Computed values

HSE06 predicts that ZnTaNbO$_6$ (P4$_2$nm, No. 102) (remark: without LO-TO splitting) has a top optical phonon of 895 cm⁻¹. r2SCANh gives Zn$_2$TiO$_4$ (Imma, No. 74) (remark: without LO-TO splitting) a top optical phonon of 704 cm⁻¹. Measurements on Zn2TiO4 (alloy, Fd-3m) find a highest zone-centre phonon of 721 cm⁻¹ (295 K, polarized Raman). r2SCAN+U predicts that TiV$_2$O$_7$ (P1, No. 1) (remark: without LO-TO splitting) has a top optical phonon of 1073 cm⁻¹. r²SCAN gives AlBO$_3$ (Cc, No. 9) (remark: without LO-TO splitting) a top optical phonon of 1279 cm⁻¹. r²SCAN gives ZnSiO$_3$ (Pnma, No. 62) (remark: without LO-TO splitting) a top optical phonon of 844 cm⁻¹. r2SCAN+U gives Ti$_2$WO$_7$ (C2/m, No. 12) (remark: without LO-TO splitting) a top optical phonon of 1065 cm⁻¹. r²SCAN gives Sr$_2$Zr$_7$O$_{16}$ (P$\bar{1}$, No. 2) (remark: without LO-TO splitting) a top optical phonon of 745 cm⁻¹. r²SCAN predicts that α-Na$_2$Si$_2$O$_5$ (remark: without LO-TO splitting) has a top optical phonon of 1245 cm⁻¹. r2SCANh gives CuAu-ordered GaAlAs2 (P-4m2) (remark: without LO-TO splitting) a top optical phonon of 379 cm⁻¹. r2SCAN+U gives Sr$_2$RhMoO$_6$ (I4/m, No. 87) (remark: without LO-TO splitting) a top optical phonon of 787 cm⁻¹. r2SCAN+U gives γ-Fe$_2$SiO$_4$ (remark: without LO-TO splitting) a top optical phonon of 838 cm⁻¹. Experiment gives Fe2SiO4 (Pnma) a highest zone-centre phonon of 947 cm⁻¹ (293 K, polarized Raman spectroscopy). r²SCAN predicts that CaRe2O8 (P213) (remark: without LO-TO splitting) has a top optical phonon of 1037 cm⁻¹. r²SCAN predicts that Ca$_2$HfZrN$_4$ (I$\bar{4}$m2, No. 119) (remark: without LO-TO splitting) has a top optical phonon of 554 cm⁻¹. HSE06 predicts that Ba$_4$Mg$_2$B$_3$C$_9$O$_{15}$N$_9$ (P1, No. 1) (remark: without LO-TO splitting) has a top optical phonon of 1604 cm⁻¹. r2SCAN+rVV10 predicts that ZnIn$_6$SiAs$_2$Se$_9$ (P3m1, No. 156) (remark: without LO-TO splitting) has a top optical phonon of 434 cm⁻¹. r2SCAN0 predicts that HgSi2O5 (Pbcn) (remark: without LO-TO splitting) has a top optical phonon of 1315 cm⁻¹. r²SCAN predicts that Al2O3 (C2/m) (remark: without LO-TO splitting) has a top optical phonon of 968 cm⁻¹. Measurements on Al2O3 (corundum, R-3c) find a highest zone-centre phonon of 751 cm⁻¹ (ceramic, Raman backscattering). PBEsol+U predicts that SmMn$_2$O$_5$ mullite (remark: without LO-TO splitting) has a top optical phonon of 668 cm⁻¹. r²SCAN predicts that SrB2O4 (C2) (remark: without LO-TO splitting) has a top optical phonon of 1483 cm⁻¹. HSE06 gives SrTa$_2$O$_6$ (P$\bar{3}$1m, No. 162) (remark: without LO-TO splitting) a top optical phonon of 781 cm⁻¹. HSEsol predicts that Hg$_3$CdGa$_2$S$_2$Cl$_6$ (P$\bar{1}$, No. 2) (remark: without LO-TO splitting) has a top optical phonon of 386 cm⁻¹. r2SCAN+D4 predicts that BiAsO3 (P21) (remark: without LO-TO splitting) has a top optical phonon of 727 cm⁻¹. r2SCAN+U gives VO2F (Cmm2) (remark: without LO-TO splitting) a top optical phonon of 1065 cm⁻¹. r2SCANh predicts that orthorhombic I TiO$_2$ (remark: without LO-TO splitting) has a top optical phonon of 848 cm⁻¹. In experiments on TiO2 (rutile, P42/mnm), the highest zone-centre phonon is 826 cm⁻¹ (Raman-active B2g mode). r²SCAN gives Gd$_2$Si$_2$O$_7$ (P2$_1$/c, No. 14) (remark: without LO-TO splitting) a top optical phonon of 1030 cm⁻¹. HSEsol predicts that ZnAl$_3$As$_3$S (Pmn2$_1$, No. 31) (remark: without LO-TO splitting) has a top optical phonon of 389 cm⁻¹. PBEsol+U gives MnZrF$_6$·5H$_2$O (C2, No. 5) (remark: without LO-TO splitting) a top optical phonon of 3526 cm⁻¹. r2SCAN+rVV10 gives wurtzite MgS (remark: without LO-TO splitting) a top optical phonon of 344 cm⁻¹. Experiment gives MgS (Fm-3m) a highest zone-centre phonon of 240 cm⁻¹ (infrared spectroscopy). r²SCAN predicts that NaLiMg$_2$Al(PO$_4$)$_3$ (Iba2, No. 45) (remark: without LO-TO splitting) has a top optical phonon of 1177 cm⁻¹. r²SCAN gives pseudobrookite-type Sc$_2$TiO$_5$ (remark: without LO-TO splitting) a top optical phonon of 782 cm⁻¹. r2SCANh gives SrGa$_2$As$_2$O (R3m, No. 160) (remark: without LO-TO splitting) a top optical phonon of 601 cm⁻¹. r2SCANh gives ZnAlON (Pca21) (remark: without LO-TO splitting) a top optical phonon of 773 cm⁻¹.